MACE-MPA-0 (machine-learned potential) gives rhombohedral BiFeO3 (space group R3c) (-1.5% biaxial strain in the (0001) plane) a V/N of 12.9 Å³ per atom. As measured, unstrained BiFeO3 (R3c) has a volume of 12.46 Å³/atom (298 K, diffraction).
DFT (r2SCAN) gives rhombohedral O6Pb2SnTi (space group R3m, no. 160) a calculated band gap Eg of 2.98 eV.
MACE-MPA-0 (machine-learned potential) gives tetragonal C2NbTi (space group P4/mmm, no. 123) an E_f of -0.74 eV atom⁻¹.
PBEsol+D3 gives orthorhombic BPS4 (space group I222, no. 23) ((001) biaxial strain, ε = +2.4%) a calculated minimum direct energy gap of 1.699 eV. Experiment gives unstrained BPS4 (alloy, Ibam) a band gap of 3.3 eV (UV-vis-NIR spectroscopy).